Calculated properties

## Sr3GeSe [P3m1]
HSE06@PBE results
calculated energy band gap: 0.7 eV

## Hf2SrBaO6 [P4/mmm, #123], (001) plane strained biaxially by +1.6%
HSE06@PBE results
calculated energy band gap: 5.2 eV

## IrNi2PtGe2Si2 [Pm, #6]
rSCAN results
average DOS within approximately ±0.2 eV of the Fermi level: 0.240 states/eV per atom

## Cu2ScLiO4 [P4/mmm, #123]
PET-OMat-S (machine-learned potential) results
average volume per atom: 10 Å3/atom

## NiFe2Ru [P4/mmm, #123]
LDA results
average DOS within approximately ±0.2 eV of the Fermi level: 1.850 states/eV per atom
spin polarization near the Fermi level: -26.32 %
largest local spin magnetic moment μ_spin: 2.419 μ_B

## NiAs-type NiS, (0001) plane strained biaxially by +1%
GGA-PBEsol results
average DOS within approximately ±0.2 eV of the Fermi level: 0.630 states/eV per atom
Fermi velocity averaged over the Fermi surface: 3.650 10⁵ m/s
strain energy Es: 1.892 meV per atom
average in-plane stress (tensile positive): 2.500 GPa

## Ni2GeSi [Pmn21]
MS2 results
remark: doubtful: it includes the strain energy of another functional's geometry
ΔHf: -0.4 eV per atom

## Hf2ZrWN4 [P2/m]
optB86b-vdW results
average DOS within approximately ±0.2 eV of the Fermi level: 0.295 states/eV per atom

## fluorite-type SrCl2
HSE06@PBE results
calculated min. direct gap: 6.844 eV
measured: band gap 7.5 eV

## RuTa4 [I4/mmm], at 3 GPa
GGA-PBE results
average volume per atom: 17 Å3/atom

## CeO2 [I41/amd, #141]
MACE-MPA-0 (machine-learned potential) results
average volume per atom: 18 Å3/atom
measured: CeO2 (Fm-3m): volume 13.20 Å³/atom (diffraction)

## CoNi2Cu2 [I4/mmm]
GGA-PBEsol results
ΔHf: 0.1 eV per atom